BeTe [F-43m], +0.5% biaxial strain in the (111) plane by DFT-HSE06 → theoretical smallest direct gap 4.447 eV; vs observed: unstrained BeTe (F-43m): smallest direct gap 4.1 eV (298 K)
Li2ClI [I-42d], -1.5% biaxial strain in the (001) plane by DFT-HSE06 → theoretical smallest direct gap 5.559 eV
Pb4CdSTe4 [R3m], +3.6% shear strain between [11-20] and [1-100] by DFT-HSE06 → theoretical smallest direct gap 1.163 eV, energy relative to the unstrained cell 1.313 meV/atom, shear stress 0.390 GPa
Rb2LiBi [Cmcm], +2% biaxial strain in the (001) plane by DFT-HSE06 → theoretical smallest direct gap 0.906 eV, energy relative to the unstrained cell 2.282 meV/atom, mean in-plane stress, positive in tension 0.424 GPa
AgCd2InSe4 [I-42m] by DFT-HSE06 → theoretical smallest direct gap 1.179 eV, hole mass (harmonic mean over directions) 0.272 m_e
Cu2CdHfS2Se2 [Fmm2] by DFT-HSE06 → theoretical smallest direct gap 2.233 eV
RbICl2 [R-3m] by HSE03 → theoretical smallest direct gap 3.494 eV, hole mass (harmonic mean over directions) 1.455 m_e
Mg6CdZnSe8 [P4/mmm] by DFT-HSE06 → theoretical smallest direct gap 0.802 eV
Li3Sr3P2Sb [P-62m] by GW (G0W0@HSE06) → theoretical smallest direct gap 2.179 eV
Mg2Cd3Te5 [I-4m2] by DFT-r2SCAN → theoretical smallest direct gap 1.812 eV; vs observed: Cd0.6Mg0.4Te (alloy, F-43m): band gap 2.35 eV (film, 5 K)
MgHg3ZnTe5 [R3m], +2.4% uniaxial strain along [11-20] by DFT-PBEsol (remark: doubtful: the gap is so narrow that the bands may be crossed or inverted) → theoretical smallest direct gap 0.139 eV
double perovskite Ba2MgWO6 [Fm-3m] by DFT (LDA) → theoretical smallest direct gap 2.896 eV
CsPS3 [Immm] by DFT-HSE06 → theoretical smallest direct gap 3.111 eV
KAlS2 [I-42d], on the lattice of KAlSe2 by DSH → theoretical smallest direct gap 5.338 eV
MgSe [P4_2/mnm] by DFT-PBEsol → theoretical smallest direct gap 2.503 eV; vs observed: MgSe (zincblende, F-43m): band gap 4.0 eV
In2BP3 [I-4m2], -0.5% biaxial strain in the (001) plane by M11 → theoretical smallest direct gap 5.484 eV
SrCaAuSb [F-43m], on the lattice of SrCaAuBi by DFT-HSE06 → theoretical smallest direct gap 0.681 eV
In5GaP4As2 [P3m1] by MGGAC → theoretical smallest direct gap 1.100 eV
SrTiO3 [P2_1/m], +3% uniaxial strain along [001], other dimensions held by DFT-r2SCAN → theoretical smallest direct gap 4.567 eV; vs observed: unstrained SrTiO3 (cubic perovskite): smallest direct gap 3.75 eV (298 K, Gamma-Gamma)
CdSiN2 [I-42d], -2.4% biaxial strain in the (001) plane by DD-RSH-CAM → theoretical smallest direct gap 4.288 eV
KNa2POS3 [Cm], +3% biaxial strain in the (001) plane by vdW-DF3-opt1 → theoretical smallest direct gap 3.123 eV
BaScS2F [P4/mmm] by DFT-HSE06 → theoretical smallest direct gap 2.641 eV
Cd3Zn2Se2Te3 [R3m] by HISS → theoretical smallest direct gap 1.562 eV
Hg3ZnSe4 [Amm2], at 2 GPa by DFT-HSE06 → theoretical smallest direct gap 0.366 eV